DFT results

diiron boride (Fe2B) [#140]
functional: DFT (PBEsol)
magnetization M: 1.09 μB/atom
measured: saturation moment per atom 1.27 μB (extrapolated to 0 K)

NiRb3Ge2O7 [#15]
functional: DFT (r2SCAN)
magnetization M: 0.23 μB/atom

Ru3Si [#225]
functional: DFT (PBE)
magnetization M: 0.44 μB/atom

CdMnAsCl [P-6m2]
functional: rVV10+U
magnetization M: 1.25 μB/atom

VTiPb2S6 [#25]
functional: hybrid DFT (HSE06)
magnetization M: 0.10 μB/atom

CoFeB2 [#119], +2% [100] uniaxial strain
functional: PW91
magnetization M: 0.38 μB/atom

SnVSe4 [#164], +2% [11-20] uniaxial strain
functional: DFT (PBEsol)
magnetization M: 0.19 μB/atom

PtRuMn6N2 [#123]
functional: DFT (PBEsol)
remark: doubtful
magnetization M: 1.03 μB/atom

VK3F8 [#63]
functional: PBE+U
magnetization M: 0.00 μB/atom

VCdCuO4 [#63]
functional: PBE+U
magnetization M: 0.00 μB/atom

AgNi [#166]
functional: DFT (PBEsol)
magnetization M: 0.14 μB/atom

Al8Ni7Co [#47], biaxial ε∥ = +0.5%, (001) plane
functional: DFT (PBE)
magnetization M: 0.04 μB/atom

Cd2Ni3Co3C2 [#99], +1.5% (110) biaxial strain, out-of-plane dimension fixed
functional: DFT (PBE)
magnetization M: 0.14 μB/atom

VCaLi2F8 [#82]
functional: PBE+U
magnetization M: 0.08 μB/atom

Ni3Pd [#123], -1.2% [110] uniaxial strain
functional: AM05
magnetization M: 0.56 μB/atom
measured: unstrained Ni0.75Pd0.25 (alloy, Fm-3m): saturation moment per atom 0.59 μB

Sb2TiAlO6 [#25], at p = 7.5 GPa
functional: DFT (r2SCAN)
magnetization M: 0.08 μB/atom